compound	system	theory	cell volume per atom [Å3/atom]	expt.
eta2-AlCu	ε_biax = +2.4% in the (100) plane	PET-MAD-S 1.6 (machine-learned potential)	14.2	unstrained AlCu (C2/m): volume = 14.03 Å³/atom (diffraction)